Calculated properties

Crystal & Symmetry & Theory & Result & lab value \\
\hline
Zn2As2O7 & Fd-3m & HSE06 hybrid DFT & ΔE$_{f}$ -1.28 eV per atom & - \\
ZrSe3 & P21/m & HSE06, on rev-vdW-DF2's cells & HSE06 bandgap shift ΔE$_{g}$ for +1% in-plane strain 207 meV & - \\
B$_{4}$COCl$_{6}$ & Pnma & HSE06 hybrid DFT & theoretical band gap 4.78 eV & - \\
B1 barium telluride & - & r2SCAN meta-GGA & volume per atom 44.0 Å3/atom & volume 42.62 Å³/atom (diffraction) \\
half-Heusler MgPtSb & - & the RPA on a second structure type (on r2SCAN's orbitals) & RPA relative energy of the ZrBeSi-type structure 298 meV per atom & - \\
Cd$_{2}$WMoO$_{8}$ & I$\bar{4}$ & G0W0 from r2SCAN, before the exciton & theoretical G0W0 band gap without excitonic effects 4.53 eV & - \\
LiV$_{3}$O$_{3}$F$_{7}$ & P1 & r2SCAN+U & bulk modulus K 44 GPa & - \\
Ta2Ni3Ga & P63/mmc & r2SCAN meta-GGA & shear strain at peak stress 35 %; (001)[100] ideal shear strength 16.7 GPa & - \\